Calculated properties

MnIn14TcO24 in P-1, triclinic was studied in DFT-HSE06, where its calculated bandgap equals 1.13 eV.
La17GdO24Cl6 in P1 was studied in DFT-HSE06, where its calculated bandgap equals 4.08 eV.
Within DFT-r2SCAN, K4Co2W2N7 in P-1, triclinic is found to have a calculated bandgap of 0.00 eV.
Within DFT-HSE06, CdBeTe2 in P-42c is found to have a calculated bandgap of 2.57 eV.
Within r²SCAN+rVV10, CsLa2AgSe4 in Cmcm, orthorhombic is found to have a calculated bandgap of 1.67 eV.
Li2Mg3Hg3SiS9 in Cm, monoclinic was studied in r²SCAN+rVV10, where its calculated bandgap equals 1.98 eV.
CsIn2SbSe2 in P-4m2, tetragonal was studied in G0W0 with spin-orbit coupling, where its calculated bandgap equals 1.00 eV.
Within r²SCAN+D4, Bi2Ge3Se6 in R-3m is found to have a calculated bandgap of 0.59 eV.
ordered AlSe0.25S0.75 in P6_3/mmc, hexagonal was studied in an optimally tuned hybrid with spin-orbit coupling, where its calculated bandgap equals 2.54 eV.
Within HSE06+D3, HgZn2(SH)S2Cl in P21/m is found to have a calculated bandgap of 2.62 eV.
MoOsB4 in Pmm2, orthorhombic was studied in DFT-r2SCAN, where its calculated bandgap equals 0.00 eV.
Within DFT-PBEsol, Ti10Si3B17 in Cmcm, orthorhombic is found to have a calculated bandgap of 0.00 eV.
BaHfSe3 in Pnma, orthorhombic was studied in DD-r²SCANH with spin-orbit coupling, where its calculated bandgap equals 1.35 eV.
Within r²SCAN+rVV10, AgMgInTe3 in C222_1, orthorhombic is found to have a calculated bandgap of 1.22 eV.
Within DFT-HSE06, Cs5Ba4Nb4O16 in Cmcm, orthorhombic is found to have a calculated bandgap of 0.00 eV.
SiS2 in P4_2/nmc, tetragonal was studied in DFT-PBEsol, where its calculated bandgap equals 1.47 eV.
ScRu2OsAlSi3 in P-1, triclinic was studied in DFT-r2SCAN, where its calculated bandgap equals 0.39 eV.
Within DFT-r2SCAN, Ho4PtTl in F-43m (remark: 4f levels left out) is found to have a calculated bandgap of 0.00 eV.
Within DFT-HSE06, Ca2LuTaO6 in Pc, monoclinic is found to have a calculated bandgap of 6.15 eV.
Within DFT-r2SCAN, Ni3CoTe8 in P-3m1, trigonal is found to have a calculated bandgap of 0.00 eV.
GaO in Pbca, orthorhombic was studied in DD-r²SCANH with spin-orbit coupling, where its calculated bandgap equals 3.87 eV.
In experiments on MgSiP2 (I-42d), the band gap is 2.34 eV (chalcopyrite, UV-vis-NIR transmittance). chalcopyrite MgSiP2 was studied in DFT-HSE06, where its calculated bandgap equals 2.00 eV.
Cs2InAlO4 in I-4 was studied in DFT-HSE06, where its calculated bandgap equals 4.53 eV.
BaRhCu in Imma was studied in r²SCAN+rVV10, where its calculated bandgap equals 0.00 eV.
Within DFT-HSE06, RbTiTaO5 in Pnma, orthorhombic is found to have a calculated bandgap of 5.11 eV.
LiYGeSe4 in Pnma, orthorhombic was studied in r²SCAN+rVV10, where its calculated bandgap equals 1.30 eV.
Within r²SCAN+rVV10, RbSc4TiB8O2 in R-3m, rhombohedral is found to have a calculated bandgap of 0.00 eV.
Measurements on LiGaTe2 (I-42d) find a band gap of 2.31 eV (chalcopyrite). Within r²SCAN+rVV10, chalcopyrite LiGaTe2 in I-42d is found to have a calculated bandgap of 2.02 eV.
Within DFT-r2SCAN, BaNiC2 in P4/mmm (no spin) is found to have a calculated bandgap of 0.00 eV.
CsTlMgSnO4 in P2_1, monoclinic was studied in DFT-HSE06, where its calculated bandgap equals 4.29 eV.
Experimentally, MgZnO2 (alloy, P63mc) has a band gap of 4.5 eV (film). MgZnO2 in P4/mmm (start: r²SCAN) was studied in GW (G0W0 from r²SCAN), where its calculated bandgap equals 4.18 eV.
Within DFT-HSE06, LaBi2O4I in P4/mmm, tetragonal is found to have a calculated bandgap of 1.99 eV.